Calculated properties

Crystal  Symmetry  Case  Functional  Mean atomic volume [Å3/atom]  observed
RhCsRb2F6  #225  -  DFT (PBEsol)  20.4  -
Ag2KCs3P2  #6  -  DFT (r2SCAN)  33.6  -
V5S4Se6  #156  -  r2SCAN+D3(BJ)  18.5  -
C20H12Cl2N4O4  #9  -  r2SCAN+D3(BJ)  10.4  -
MgCd2Y3Au2Ag  Amm2  Amm2 order with 33% unlike pairs  DFT (r2SCAN)  22.7  -
AuFeSb4  #10  biaxially strained by +3% in the (001) plane  PET-OMat-S (machine-learned potential)  24.7  -
GaCoFeV  #129  -  DFT (PBEsol)  11.4  -
dichromium boride  #140  biaxially strained by -1% in the (001) plane  MACE-MPA-0 (machine-learned potential)  9.3  unstrained Cr2B (I4/mcm): volume 9.67 Å³/atom (diffraction)